Calculated properties

crystal  symmetry  observed  theory  E_form [eV atom⁻¹]
Pb₆Hg₂TeSSe₆  #107  -  PBEsol  -0.37
HgSnZn2Te4  C2/m  -  PBEsol  -0.19
Sr₃Fe₂O₄Cl₂  #139  -  PBEsol  -2.16
Sr₃Ga₂Cu₂O₅Se₂  #139  -  r2SCAN  -2.05
Heusler Co₂MnGa  #225  formation enthalpy -120 kJ/mol (powder, 298 K, high-temperature direct synthesis calorimetry)  PBEsol  -0.23
In3BP2Sb2  Cm  -  r2SCAN  0.04
PdInCl₆  #2  -  r2SCAN  -0.85
Y₂Fe₂O₅  #84  -  PBEsol  -2.46